First-principles data

Task: estimate the r2SCAN+rVV10 result for Fe2HfSe4 (P-3m1).
Answer: atomic volume 23.1 Å^3/atom

Q: What does r2SCAN+U give for Mn3F10 (Cmmm, no. 65) (remark: the magnetic order is undecided)?
A: The largest atomic magnetic moment is 3.67 μ_B, the saturation magnetisation μ_0M_s is 0.76 T, the abs(P(EF)) is 100 % and the energy of the lowest non-ferromagnetic order relative to the ferromagnetic state is 0.0 meV per magnetic atom.

Task: estimate the r²SCAN result for NaPmO2 (R-3m, no. 166).
Answer: crystal density 5.52 g/cm^3

Task: estimate the r²SCAN result for Fe6Pd (P4/nmm, no. 129).
Answer: formation energy -0.04 eV atom⁻¹

Q: What does DD-RSH-CAM with spin-orbit coupling give for YSiBO5 (C2/c, no. 15)?
A: The offset of the lowest direct gap above the band gap calculated with DD-RSH-CAM is 0.14 eV.

Q: What does r²SCAN give for Ga2Ge (Amm2, no. 38)?
A: The magnetic moment is 0.00 μB per atom.

Task: estimate the r²SCAN result for NbMn3C (P4/nmm, no. 129).
Answer: shear modulus G 102 GPa and Young modulus 239 GPa

Q: What does r²SCAN give for Cu2TiO5 (P-1, no. 2)?
A: The largest atomic magnetic moment is 0.39 μ_B, the saturation magnetisation μ_0M_s is 0.00 T, the abs(P(EF)) is 0.00 % and the energy of the lowest non-ferromagnetic order relative to the ferromagnetic state is -10 meV per magnetic atom.

Q: What does r²SCAN give for Au2GeMoO6 (P-1, no. 2)?
A: The formation energy is -1.32 eV atom⁻¹.

Q: What does r²SCAN give for TcCo3 (P63/mmc)?
A: The formation energy is 0.14 eV atom⁻¹.

Task: estimate the r2SCAN+rVV10 result for MnRu2Se5 (Cmc21, no. 36).
Answer: magnetic moment 0.00 μB per atom

Q: What does r²SCAN give for lithiated spinel LiVO2?
A: The atomic volume is 8.7 Å^3/atom.

Q: What does PBEsol+DMFT at 600 K with a fixed double counting, paramagnetic give for ScFeSi (P-62m, no. 189) (double counting: fixed, bands: pbesol, kelvin: 600)?
A: The DMFT-calculated electronic gap of the paramagnet is 0.0 eV, the ratio of the DMFT effective mass to the band mass is 2.33, the Sommerfeld coefficient γ per formula unit from DMFT is 27.9 mJ/(mol K²), the DMFT long-time local moment along one axis in the paramagnetic state, maximum over sites is 1.23 μ_B and the largest single-axis instantaneous local moment from dynamical mean-field theory is 2.08 μ_B.

Task: estimate the HSE06 result for rhombohedral perovskite LaAlO3.
Answer: atomic volume 10.8 Å^3/atom
Measurements on it find a volume of 10.85 Å³/atom (diffraction).

Task: estimate the r2SCAN+U result for MoAsO4 (Cc).
Answer: computed smallest direct band-gap energy Eg,dir 0.89 eV

Task: estimate the r2SCAN+rVV10 result for ScTeI (Pmmn, no. 59).
Answer: crystal density 4.93 g/cm^3, formation energy ΔEcp relative to the most competing phases 5 meV/atom and cohesive energy Ec 4.16 eV atom⁻¹

Q: What does r²SCAN give for Ni4Pd13Sn3 (Pmm2, no. 25)?
A: The formation energy is -0.28 eV atom⁻¹.

Task: estimate the r²SCAN result for Ni9N (Cmmm).
Answer: crystal density 7.91 g/cm^3, formation energy ΔEcp relative to the most competing phases 50 meV/atom, cohesive energy Ec 4.62 eV atom⁻¹ and density of states at the Fermi energy 1.03 per eV per atom

Q: What does r2SCAN+U give for BaSr2Mn2Si4O14 (C2, no. 5)?
A: The computed smallest direct band-gap energy Eg,dir is 2.10 eV.

Q: What does r²SCAN give for K4BN2Cl (P63/mmc, no. 194)?
A: The crystal density is 1.70 g/cm^3, the formation energy ΔEcp relative to the most competing phases is 95 meV/atom and the cohesive energy Ec is 3.45 eV atom⁻¹.

Task: estimate the r2SCAN+rVV10 result for rock-salt ScSb (Fm-3m).
Answer: magnetic moment 0.00 μB per atom

Task: estimate the r²SCAN result for NiSi3 (I-4m2, no. 119) (treated as non-magnetic).
Answer: crystal density 3.88 g/cm^3, cohesive energy Ec 4.55 eV atom⁻¹ and density of states at the Fermi energy 0.323 per eV per atom

Task: estimate the r2SCAN+rVV10 result for CuHgPCl (C2/m).
Answer: crystal density 6.14 g/cm^3, formation energy ΔEcp relative to the most competing phases 104 meV/atom, cohesive energy Ec 2.77 eV atom⁻¹ and density of states at the Fermi energy 0.18 per eV per atom

Task: estimate the r2SCAN+U result for V2SiO6 (C2).
Answer: largest atomic magnetic moment 1.47 μ_B, saturation magnetisation μ_0M_s 0.00 T and energy of the lowest non-ferromagnetic order relative to the ferromagnetic state -1 meV per magnetic atom

Q: What does r2SCAN+rVV10 give for PtCuGe2 (Pnnm, no. 58)?
A: The computed Eg is 0.00 eV.

Q: What does r²SCAN give for Sr2SbI (R-3m)?
A: The magnetic moment is 0.00 μB per atom.

Q: What does the learned potential PET-MAD, at its own relaxed structure and not DFT's give for YSi2N3 (P213, no. 198)?
A: The volume after relaxation with a machine learning potential is 14.43 Å^3/atom, the MLIP formation energy (MLIP-relaxed structures) is -1.238 eV atom⁻¹ and the ML-potential decomposition energy (negative if stable, all structures relaxed with the same potential) is 212 meV/atom.

Q: What does r²SCAN give for Ag2InAlO4 (P3, no. 143)?
A: The formation energy is -1.67 eV atom⁻¹.

Q: What does r²SCAN give for Ag3ScO3 (P-1, no. 2)?
A: The computed smallest direct band-gap energy Eg,dir is 0.46 eV.

Task: estimate the r2SCAN+rVV10 result for Ni3GeS5 (P63mc, no. 186).
Answer: formation energy -0.40 eV atom⁻¹

Q: What does DD-r2SCANH give for scheelite-type ScVO4?
A: The energy by which the lowest direct gap exceeds the band gap with the DD-r2SCANH functional is 0.00 eV.

Task: estimate the r²SCAN result for ZnW2O5 (P3m1, no. 156).
Answer: formation energy -1.94 eV atom⁻¹